First-principles data

At the HSE06 level, MnAl (manganese aluminum) (No. 221) shows a magnetization M of 1.78 μB/atom. At the SevenNet-0 (machine-learned potential) level, NbO (P4/nmm) (remark: doubtful: the cell is unstable against strain in DFT) shows a bulk modulus B0 of 209 GPa. At the r2SCAN level, Ge1 In2 Sn1 Sr3 (No. 44) shows an electronic DOS in a window of about ±0.2 eV centered on the Fermi energy of 0.272 states/eV per atom. At the r2SCAN level, Bi1 Cl6 In1 (No. 148) shows an effective mass of electrons of 0.88 m_e. According to MACE-MPA-0 (machine-learned potential), DySnO (P4/nmm) (remark: not the ground state) has an enthalpy of formation of -2.30 eV atom⁻¹. According to PET-OMat-S (machine-learned potential), Ag (silver) (No. 225) has an average volume per atom of 17.9 Å3/atom. Experimentally, it has a volume of 17.06 Å³/atom (diffraction). At the HSE12s level, LiTiPtGa (F-43m) shows an effective mass of electrons of 3.08 m_e. According to MVS, NiAs-type niobium monosulfide has an electronic DOS in a window of about ±0.2 eV centered on the Fermi energy of 0.666 states/eV per atom and an avg. Fermi velocity vF of 5.305 10⁵ m/s. At the MACE-MPA-0 (machine-learned potential) level, BaLi4Sb2 (R-3m) shows an average volume per atom of 24.5 Å3/atom. According to Tersoff (force field), SiO2 (silica) (No. 9) (+3% shear strain between [010] and [001]) has an E_strained − E_unstrained of 1.143 meV/atom and a τ of 0.766 GPa. At the r2SCAN level, Mo1 O6 Y3 (No. 148) (remark: doubtful: a missing or small moment may come from starting with too little spin, or none) shows an electronic DOS in a window of about ±0.4 eV centered on the Fermi energy of 0.574 states/eV per atom. According to PBEsol, As4 Hf1 Pd4 Zr2 (No. 6) (+2.25% uniaxial strain along [001]) has an E_strained − E_unstrained of 4.812 meV/atom and an applied uniaxial stress (σ > 0 for tension) of 3.853 GPa. At the LAK level, cadmium germanium phosphide chalcopyrite (+2.4% biaxial strain in the (110) plane) shows a median of the optical transition energies of 4.157 eV, an E_strained − E_unstrained of 11.37 meV/atom and an average in-plane stress (tensile positive) of 3.189 GPa. At the r2SCAN level, Cu7 Hg3 (No. 12) shows an electronic DOS in a window of about ±0.2 eV centered on the Fermi energy of 0.265 states/eV per atom. At the r2SCAN+D3(BJ) level, S1 Se1 Si1 (No. 14) (+2% uniaxial strain along [001], other dimensions held) (remark: doubtful) shows a direction-averaged hole mass mh (harmonic mean) of 1.959 m_e. At the rVV10 level, CS2 (carbon disulfide) (No. 64) shows a calculated bandgap energy of 2.67 eV.